When O2Si in P3121 is calculated with DFT-PBEsol (remark: without LO-TO splitting), the maximum zone-center phonon frequency (no LO-TO splitting) is 1134 1/cm. In experiments on it, the highest zone-centre phonon is 1157 cm⁻¹ (1.5 K, infrared reflectivity fit).

We ran DFT-PBE on tetragonal As2BaNi2 in I4/mmm (at 6 GPa) and found that its a-axis length is 4.097 Å, its lattice parameter c is 11.26 Å, its density ρ is 7.110 g cm⁻³, its average distance from each atom to its closest neighbor is 2.543 Å, its minimum first-shell distance around As is 2.342 Å and its longest As bond length in the first coordination shell is 2.342 Å. When As2BaNi2 (ThCr2Si2-type tetragonal, I4/mmm) at ambient pressure is measured, a = 4.147, c = 11.619 Å (300 K).

We ran PBE+SOC on O3SrTi in Amm2 and found that its volume is 12.3 A^3/atom. Measurements on O3SrTi (Pm-3m) find a volume of 11.91 Å³/atom (diffraction).

When Cs2RbSe8Ta in I-42m is calculated with HSE06@PBE, the theoretical direct band gap is 1.943 eV.

We ran rSCAN on hexagonal NW in P-6m2 and found that its volume is 10.2 A^3/atom. Experiment gives it a volume of 10.23 Å³/atom (diffraction).

When YAl3N4 in Cm is calculated with PET-MAD-S 1.6 (machine-learned potential), the volume is 12.2 A^3/atom.

We ran DFT (LDA) on hexagonal BN (+3% uniaxial strain along [1-100], other dimensions held) and found that its energy relative to the unstrained structure is 20.56 meV atom⁻¹ and its uniaxial stress (tension positive) is 26.18 GPa.

We ran DFT (LDA) on AlB2Sb3 in P3m1 and found that its volume is 20.9 A^3/atom.

We ran PBEsol+D3(BJ) on AlBN2 in P3m1 and found that its orientationally averaged effective hole mass (harmonic average) is 0.812 m_0.

We ran DFT-PBE on Ba3HfNb2O9 in P4/mmm and found that its density ρ is 7.110 g cm⁻³, its average distance from each atom to its closest neighbor is 2.241 Å, its a-axis length is 4.148 Å, its lattice parameter c is 12.49 Å and its Nb-site bond length averaged over the 6 nearest neighbours is 2.071 Å.

When HfSnS4 in P-4m2 is calculated with SCAN (remark: doubtful: it includes the strain energy of another functional's geometry), the formation energy from the elements is -0.86 eV/atom.

When Co2NiSi6 in I4/mmm (+2.4% biaxial strain in the (001) plane) is calculated with DFT-PBE, the DOS within ~0.2 eV of E_F is 0.259 states/eV per atom, the energy relative to the unstrained structure is 9.218 meV atom⁻¹ and the average in-plane normal stress (+ tensile, − compressive) is 4.621 GPa.

When WAsO4 in I41/a is calculated with PET-OMat-S (machine-learned potential) (remark: without LO-TO splitting), the maximum zone-center phonon frequency (no LO-TO splitting) is 616 1/cm.

We ran DFT (r2SCAN) on baddeleyite-type O2Ti in P21/c and found that its formation energy from the elements is -3.29 eV/atom. As measured, O2Ti (rutile, P42/mnm) has a formation enthalpy of -218 kcal/mol, or -3.151 eV/atom (298 K).

When Ba2HfS6V in P-3m1 is calculated with DFT-PBEsol, the formation energy from the elements is -1.64 eV/atom.

When Al6C5 in C2/m (on the lattice of Hf6C5) is calculated with LAK, the DOS within ~0.4 eV of E_F is 0.348 states/eV per atom.

We ran PET-OMat-S+D3(BJ) (machine-learned potential) on a two-dimensional structure of S2Se2SiSn (+2.4% biaxial strain in its plane) and found that its energy relative to the unstrained structure is 12.59 meV atom⁻¹ and its mean in-plane 2D stress (positive = tensile) is 2.156 N/m.

When MgO2Zn in P3m1 (-3% biaxial strain in the (10-10) plane) is calculated with DFT-PBEsol, the electron effective mass is 0.30 m_0.

We ran DFT-PBE on Ge2HfO8Zr in I-4 (+2% biaxial strain in the (100) plane) and found that its electron effective mass is 0.77 m_0.

When IrRuSi4 in P4/mmm (+2% biaxial strain in the (110) plane) is calculated with PET-OMat-S (machine-learned potential) (remark: doubtful: it relaxed to a cell whose proportions differ from the given one's by over 8%), the volume is 15.7 A^3/atom.

We ran DFT-PBEsol on AlGaIn2N4 in Cm and found that its minimum first-shell distance around Al is 1.863 Å and its longest Al bond length in the first coordination shell is 1.978 Å.

We ran DFT-PBEsol on BaSi2Zr in Amm2 and found that its density ρ is 4.749 g cm⁻³, its average distance from each atom to its closest neighbor is 2.719 Å, its a-axis length is 3.724 Å, its unit-cell parameter b is 4.029 Å, its lattice parameter c is 13.27 Å and its Ba-site bond length averaged over the 5 nearest neighbours is 3.256 Å.

We ran rev-vdW-DF2 on WMoS3Te in P3m1 and found that its volume is 19.6 A^3/atom.

When GeO4Si in Cmmm (+3% uniaxial strain along [010]) is calculated with DFT (LDA), the volume is 8.6 A^3/atom.

We ran SevenNet-l3i5 (machine-learned potential) on Al2O6SnSr in R32 (remark: without LO-TO splitting) and found that its maximum zone-center phonon frequency (no LO-TO splitting) is 780 1/cm.

When Ge3Si13 in Pm is calculated with DFT-PBE, the volume is 21.1 A^3/atom.

When SnHfS2Se2 in P-3m1 is calculated with MACE-MPA-0 (machine-learned potential) (remark: doubtful: it includes the strain energy of another functional's geometry), the formation energy from the elements is -0.83 eV/atom.

We ran DFT-PBEsol on Cd5Sn in R32 (-1% biaxial strain in the (0001) plane) (remark: doubtful) and found that its energy relative to the unstrained structure is 3.506 meV atom⁻¹.

We ran SevenNet-0 (machine-learned potential) on TiW in Pm-3m (+2.4% uniaxial strain along [111], other dimensions held) (remark: without LO-TO splitting) and found that its maximum zone-center phonon frequency (no LO-TO splitting) is 155 1/cm.

When B3NP2 in P3m1 is calculated with hybrid DFT (HSE06), the theoretical direct band gap is 1.443 eV.

We ran DFT-PBEsol on Ag6Mg in I4/mmm (-0.5% uniaxial strain along [100]) and found that its DOS within ~0.2 eV of E_F is 0.281 states/eV per atom, its energy relative to the unstrained structure is 0.035 meV atom⁻¹ and its uniaxial stress (tension positive) is -0.280 GPa.

We ran SCAN on alpha-NaOH in Cmcm (+4.5% biaxial strain in the (001) plane) and found that its orientationally averaged effective hole mass (harmonic average) is 1.497 m_0.